First-principles data

hybrid DFT (HSE06) run on MgTiCuZn in F-43m, +1% biaxial strain in the (110) plane (remark: without LO-TO splitting) finished: ω_max(Γ) = 286 cm⁻¹
TASK run on CdMgZnTe3 in Cc finished: directional harmonic mean hole mass ⟨1/mh*⟩⁻¹ = 0.355 m_0
HSE06+D3(BJ) run on tin disulfide (SnS2) in R-3m, +4.5% axial strain along [1-100] at fixed cross-section finished: calculated band-gap energy = 1.9 eV [expt.: SnS2 (P-3m1): band gap = 2.1 eV (n-type)]
PBEsol+D3(BJ) run on KInSi in P-6m2, lattice fixed to that of KGaSi finished: electronic density of states near the Fermi level (within about 0.2 eV) = 0.193 states/eV per atom, average band velocity magnitude at EF = 3.656 10⁵ m/s
DFT-PBEsol run on Y2NO in R-3m finished: mean atomic volume = 14 Å³ per atom
hybrid DFT (HSE06) run on Cu5InTe in P4/mmm finished: electronic density of states near the Fermi level (within about 0.2 eV) = 0.183 states/eV per atom
DFT (r2SCAN) run on LuWO4 in P2/c, +1.6% isotropic strain within the (010) plane finished: electronic density of states near the Fermi level (within about 0.4 eV) = 0.418 states/eV per atom, E_strain = 5.449 meV atom⁻¹, ⟨σ∥⟩ (tension positive) = 4.573 GPa
DFT-PBEsol run on InGaAl2P3As in Cm finished: mean atomic volume = 22 Å³ per atom
DFT-PBEsol run on Mo2TiSi3 in Amm2 finished: lowest zone-center optical phonon frequency (negative if imaginary) = 97.79 cm⁻¹
hybrid DFT (HSE06) run on fluorite-type platinum dialuminide in Fm-3m, -3.6% uniaxial strain parallel to [001] finished: lowest zone-center optical phonon frequency (negative if imaginary) = 238.8 cm⁻¹
PET-OMat-S (machine-learned potential) run on Cd6HgTe7 in R3m finished: mean atomic volume = 36 Å³ per atom
DFT-PBEsol run on Hf2RhZn in P4/mmm finished: lowest zone-center optical phonon frequency (negative if imaginary) = 89.57 cm⁻¹
SCAN+rVV10 run on ScSnSbTe4 in R3m, -2% uniaxial strain parallel to [0001] finished: mean atomic volume = 31 Å³ per atom
PET-OMAD-S (machine-learned potential) run on BaMgPd2In2 in P-3m1 finished: ΔHf = -0.6 eV/atom
LC-ωPBE run on HfSi3C4 in Amm2 finished: calculated band-gap energy = 6.8 eV
hybrid DFT (HSE06) run on In4P3As in P-43m, on the lattice of In4P3Sb finished: calculated band-gap energy = 0.8 eV
AM05 run on LiCd2InTe2Se2 in Fmm2 finished: directional harmonic mean hole mass ⟨1/mh*⟩⁻¹ = 0.278 m_0, formation energy referenced to the I-42m phases of LiCd2InTe4 and LiCd2InSe4 = 10.67 meV atom⁻¹
rev-vdW-DF2 run on Hf6Al3CN2 in C2/m (remark: doubtful: it includes the strain energy of another functional's geometry) finished: ΔHf = -1.0 eV/atom
DFT (r2SCAN) run on K3ZnF6 in P-1, -3% isotropic strain within the (001) plane (remark: without LO-TO splitting) finished: ω_max(Γ) = 469 cm⁻¹
DFT-PBEsol run on Ag2CdSnTe4 in I-42m finished: ΔHf = -0.2 eV/atom
LAK run on FePdPt2 in P4/mmm, -0.75% uniaxial strain parallel to [110] finished: magnetic moment = 1.2 Bohr magnetons per atom
SevenNet-0 (machine-learned potential) run on KMgN3O6 in R3 (remark: without LO-TO splitting) finished: ω_max(Γ) = 1381 cm⁻¹
DFT (r2SCAN) run on Hf2GaN in P63/mmc, +1% uniaxial strain along [1-100] (remark: without LO-TO splitting) finished: ω_max(Γ) = 535 cm⁻¹
DFT-PBEsol run on Sc2Au3In2 in R-3m finished: compression modulus = 92 GPa
r2SCAN+rVV10+SOC run on Ti2SnSe6 in P-3m1 finished: ΔHf = -1.0 eV/atom
DFT (r2SCAN) run on TiMo2Ga9 in Fmmm finished: density = 7.993 g/cm³, mean distance to the closest neighbouring atom = 2.634 Å, unit-cell parameter a = 5.300 Å, lattice constant b = 8.534 Å, c = 15.93 Å, average of the 12 shortest interatomic distances from the Ga site = 2.778 Å
hybrid DFT (HSE06) run on Ti2CoRuPt2Al2 in C222 finished: compression modulus = 205 GPa
optB86b-vdW run on cobalt(II) telluride (CoTe) in P6_3/mmc finished: mean atomic volume = 17 Å³ per atom
DFT (r2SCAN) run on dhcp copper finished: lowest zone-center optical phonon frequency (negative if imaginary) = 81.40 cm⁻¹
DFT (LDA) run on MgPdCuGe in F-43m finished: electronic density of states near the Fermi level (within about 0.2 eV) = 0.276 states/eV per atom, average band velocity magnitude at EF = 9.019 10⁵ m/s
HSE06+D3(BJ) run on Hf2NbSe6 in R-3 finished: ΔHf = -1.3 eV/atom
AFQMC run on strontium oxide (SrO) in P6_3/mmc finished: cohesive energy per atom = 5.107 eV/atom [expt.: SrO (Fm-3m): cohesive energy = 5.18 eV per atom (with the zero-point motion left in, extrapolated to 0 K, from enthalpies of formation and atomisation)]